DFT results

According to DFT (r2SCAN), AgGa3Sr (Cmcm, No. 63) has a lightness in the CIE L*a*b* color space of 80, an a* value of 2, a yellowness (b*) of 4 and a colour coordinate C* (CIELAB) of 5.
At the r2SCAN+U level, Ag2F6Fe (P4_2/mnm, No. 136) shows an electron occupation of the 4d subshell per silver atom of 9.6, a normalized first moment of the occupied Ag 4d projected density of states about EF of -1.80 eV, an electron occupation of the 3d subshell per iron atom of 5.5, a normalized first moment of the occupied Fe 3d projected density of states about EF of -6.64 eV, an electron occupation of the 2p subshell per fluorine atom of 5.7 and a normalized first moment of the occupied F 2p projected density of states about EF of -4.05 eV.
At the r2SCAN+rVV10 level, antimony trifluoride (C2/m, No. 12) shows a principal EFG component Vzz at the Sb site of -37.6 ×10²¹ V/m², an EFG asymmetry parameter η at the Sb site of 0.03, an abs(CQ) for Sb of 493 MHz and a Sb NQR frequency ν_NQR (highest line) of 148 MHz. As measured, SbF3 (Ama2) has a field gradient asymmetry of 0.052 (for Sb, at 298 K, by nuclear quadrupole resonance) and a quadrupole coupling of 527.1 MHz (for Sb, for ¹²¹Sb, at 298 K, by nuclear quadrupole resonance).
At the DFT (r2SCAN) level, CaIrSi2 (Cmcm, No. 63) shows a lightness in the CIE L*a*b* color space of 73, an a* value of -1, a yellowness (b*) of 4 and a colour coordinate C* (CIELAB) of 5.
At the DFT (r2SCAN) level, Fe2RhSi (P4mm) shows a ρλ along the worst axis of 20.5 ×10⁻¹⁶ Ω m² and a current spin polarisation P of 63 %.
According to DFT (r2SCAN), Al3Ir2PdY3 (P-62m, No. 189) has a density of states at the Fermi level with spin-orbit coupling of 0.55 per eV per atom.
According to DFT (r2SCAN), Fe2GaSi (Pm-3m, No. 221) has a spectral reflectance R(λ) at 450 nm of 41 %, a spectral reflectance R(λ) at 550 nm of 51 %, a spectral reflectance R(λ) at 633 nm of 52 % and a spectral reflectance R(λ) at 650 nm of 51 %.
According to DFT (r2SCAN), NiSnY2 (P2_1/m, No. 11) has an absorptive part of the interband relative permittivity at 0.5 eV of 29, an absorptive part of the interband relative permittivity at 0.75 eV of 31, an absorptive part of the interband relative permittivity at 1 eV of 36, an absorptive part of the interband relative permittivity at 1.25 eV of 27, an absorptive part of the interband relative permittivity at 1.5 eV of 20 and an absorptive part of the interband relative permittivity at 2 eV of 19.